compound & symmetry & case & functional & remark & result & measured \\
\hline
orthorhombic CuPSe & Pnma & - & r2SCAN & - & crystal density 4.97 g cm⁻³; ΔE vs. competing phases 6 meV per atom; E_coh 3.45 eV per atom; DOS at the Fermi level 0.18 per eV per atom & - \\
rhombohedral CaAl3 & R-3m & face: (0 0 1) & r2SCAN & - & γ_(001) for the most stable termination 0.78 J/m² & - \\
tetragonal ordered Hf0.5Zr0.5Al3 & I4/mmm & - & r2SCAN & - & shear modulus μ 93 GPa; E-modulus 219 GPa & - \\
perovskite cerium(III) vanadium(III) oxide & Pnma & - & harmonic phonons (r2SCAN+U, with PBEsol+U's Born charges) & - & single-axis r.m.s. atomic displacement √⟨u²⟩ of V at T = 298 K (r2SCAN with Hubbard U) 0.057 Å; r2SCAN+U vanadium phonon band center 307 cm^-1 & - \\
CaMg2Si4As6 & P312 & - & PBEsol & - & V/N 22.0 A^3/atom & - \\
cubic ScHf3N4 & Pm-3m & - & r2SCAN & - & crystal density 11.49 g cm⁻³; ΔE vs. competing phases 7 meV per atom; E_coh 7.29 eV per atom; DOS at the Fermi level 0.26 per eV per atom & - \\
inverse trirutile Cr2WO6 & - & wavelength: 193 & HSE06 with independent particles & - & optical absorption coefficient at 193 nm (HSE06 bands) 73.90 per μm; HSE06 high-frequency dielectric constant in the independent-particle approximation 5.33; Abbe number ν_d calculated with HSE06 bands 16.2 & - \\
KLaP2S6 & P21/c & - & an independent-particle absorption spectrum (r2SCAN+rVV10, shifted to HSE06's gap) & - & independent-particle birefringence Δn in the long-wavelength limit 0.104; spread of the absorption onset energy E_onset between polarisations 0.06 eV; n(0) (IPA) 2.28; electronic contribution to the relative permittivity at the independent-particle level 5.18; calculated energy of the absorption threshold above the fundamental gap 0.07 eV & - \\
LiCuTe & I-4c2 & - & HSE06 & - & calculated direct band gap 2.02 eV & - \\
hexagonal ZrTa2B6 & P6/mmm & - & r2SCAN & - & total magnetic moment per atom 0.00 μ_B/atom & - \\
hexagonal copper chromium disulfide & P63mc & - & r2SCAN+rVV10 & - & calculated E_gap 0.87 eV & CuCrS2 (R3m): band gap 0.83 eV (nanostructure, UV-vis-NIR absorption) \\
orthorhombic HfZrRuPtSb2 & Pmm2 & - & r2SCAN & - & V/N 21.1 A^3/atom & - \\
orthorhombic magnesium germanium nitride & Pca21 & - & r2SCAN & - & B_0 163 GPa & - \\
Cu4Mg3MoO8 & R-3m & temperature: 300, grain: 50 & Boltzmann equation in r2SCAN+U & - & average lattice thermal conductivity at 300 K from the Boltzmann transport equation with r2SCAN+U 3.18 W/(m·K); lowest directional κ_L at 300 K (r2SCAN+U, phonon BTE) 2.93 W/(m·K); lattice thermal conductivity anisotropy κ_max/κ_min at 300 K (r2SCAN+U, BTE) 1.25; mean relative phonon linewidth at 300 K (BTE, r2SCAN+U) 5.48 %; average lattice thermal conductivity at 300 K for a grain size of 50 nm (r2SCAN+U) 2.8 W/(m·K) & - \\
InAlS2 & I4/mcm & - & r2SCAN+rVV10 & - & formation energy -1.01 eV per atom & - \\
monoclinic Li14Mg4Cd2ZnSi7Te28 & Cm & (001) surface & r2SCAN & may be polar & specific surface energy 0.24 J/m² & - \\